DFT results

Ta$_2$CS (R-3m, #166), (11-20) slab, t$_{film}$ = 14.6 Å
functional: PBEsol
surface energy σ: 2.31 J/m^2

BAs (P6$_3$/mmc, #194), two-dimensional crystal, 4 layers thick
functional: rev-vdW-DF2
remark: doubtful
cleavage energy: 0.37 J/m^2

NbTi (Cmmm), (100) surface, 9.7 Å film
functional: LDA
average DOS within approximately ±0.2 eV of the Fermi level: 1.410 states/eV per atom

insoluble anhydrite (CaSO$_4$), (1 0 0) slab, t$_{film}$ = 3.5 Å
functional: PBEsol
calculated bandgap energy: 5.19 eV

wurtzite InN (P63mc), (10-10) surface, 12.3 Å film
functional: r²SCAN+D3(BJ)-ATM
electron affinity (EA): 4.87 eV
measured: InN (P63mc): electron affinity 5.8 eV (approximate)

CaInAl$_2$As (P3m1, #156), Vac$_\text{Al}^{0}$ (4-fold site), 30-atom supercell, elemental reference states
functional: PBE
formation energy: -0.23 eV

ZrTiSi4 (F222), (110) surface, 6.4 Å film
functional: PBE
average DOS within approximately ±0.2 eV of the Fermi level: 0.530 states/eV per atom

tetragonal PbO, two-dimensional crystal, 1L nanosheet
functional: r2SCAN
ionisation energy: 4.82 eV

AgHf2N3 (R-3m)
functional: PBEsol
static ε$_r$: 33.3

CdZnSe2 (R3m), (11-20) surface, 8.1 Å film
functional: HSE06@PBE
calculated bandgap energy: 2.55 eV
measured: bulk CdZnSe2 (alloy, F-43m): band gap 2.1 eV (experimental value quoted from Adachi's 2009 compilation)

LaNi2Si (R-3m), (11-20) surface, 8.0 Å film
functional: r2SCAN
average nearest-neighbor distance ⟨d$_{NN}$⟩: 2.454 Å
separation of the film's two opposite outermost atomic planes: 6.281 Å
minimum atomic pair distance r$_{min}$: 2.290 Å

Nb$_2$Cr$_2$CN (P4mm, #99), (1 1 0) slab, t$_{film}$ = 4.3 Å
functional: LDA
remark: doubtful
vacuum work function: 4.33 eV

SrCu2Sb2 (P4/nmm), (100) surface, 9.1 Å film
functional: r2SCAN
average nearest-neighbor distance ⟨d$_{NN}$⟩: 2.731 Å
separation of the film's two opposite outermost atomic planes: 7.372 Å
minimum atomic pair distance r$_{min}$: 2.548 Å

GaBAl$_4$N$_6$ (Cm, #8)
functional: PBE+D3
hole effective mass (harmonic mean over directions): 0.753 m_0

LaAgAl3 (I4mm)
functional: PBE
average DOS within approximately ±0.2 eV of the Fermi level: 0.280 states/eV per atom

2H-Si, (11-20) slab, 5.7 Å slab, dangling bonds saturated with H
functional: HSE06
calculated lowest direct band-gap energy E$_{dir}$: 3.112 eV
measured: bulk Si (Fd-3m): smallest direct gap 3.4 eV (300 K)